HSE06 run on LiAgAl₂Se₄ in I4̄2m, no. 121 finished: theoretical band gap = 2.57 eV
r²SCAN+rVV10 run on C₁₆H₁₂N₂O₈PtS₄ in P1̄, no. 2, at 8 gigapascals finished: effective mass of electrons = 0.99 m0
vdW-DF2 run on La₄PdAg₃ in Pmm2, no. 25, +1.5% biaxial strain in (001), no Poisson relaxation finished: density of states within about 0.2 eV of the Fermi energy = 1.076 states/eV per atom
PET-OMat-S+D3(BJ) (machine-learned potential) run on C₈H₇BrO₂ in P1̄, no. 2, at 4 gigapascals finished: atomic volume = 8.7 Å³ per atom [measured: C8H7BrO2 (P-1) at ambient pressure: volume = 10.70 Å³/atom (173 K, diffraction)]
r²SCAN+rVV10+SOC run on C₈H₈Br₄ in P2₁/c, no. 14 finished: theoretical band gap = 3.45 eV
r2SCAN run on ZrTaW₂C₄ in C2/m, no. 12, at 1.5 gigapascals finished: maximum distance from Ta to its first-shell neighbors = 2.280 Å, volume strain ε_V = -0.461 %
SevenNet-l3i5 (machine-learned potential) run on Co₂BC in P6̄m2, no. 187 finished: lowest zone-centre optic mode frequency (negative when imaginary) = 79.11 cm-1
r2SCAN run on AgAu₅In₄Sb₄ in P1̄, no. 2, under biaxial strain of +1.5% in the (100) plane finished: atomic volume = 24.5 Å³ per atom
PBEsol run on GdLu₅N₆ in C2/m, no. 12 finished: mean distance between the gadolinium site and the 6 closest atoms = 2.406 Å
r2SCAN run on MgPd4Ag4 in I4/mmm finished: atomic volume = 16.1 Å³ per atom
HSE06 run on MgSc5Cu3Ni3 in Imm2 finished: theoretical band gap = 0.00 eV
evGW@r²SCAN run on C₁₄H₁₄N₄O₆ in P1̄, no. 2 finished: theoretical band gap = 5.47 eV
SCAN+rVV10 run on HfTi₄Se₅Te₅ in P3m1, no. 156 (remark: doubtful: it includes the strain energy of another functional's geometry) finished: E_form = -1.02 eV/atom
r2SCAN run on Nb₅Pt in C2/m, no. 12 finished: bulk modulus = 200 GPa
MACE-MPA-0 (machine-learned potential) run on GeS2 in I-42d, -1% biaxial strain in the (100) plane finished: atomic volume = 25.0 Å³ per atom [measured: unstrained GeS2 (I-42d): volume = 22.88 Å³/atom (diffraction)]
PBEsol run on Ti₄ZnCd in Pmmn, no. 59 finished: density of states within about 0.4 eV of the Fermi energy = 0.855 states/eV per atom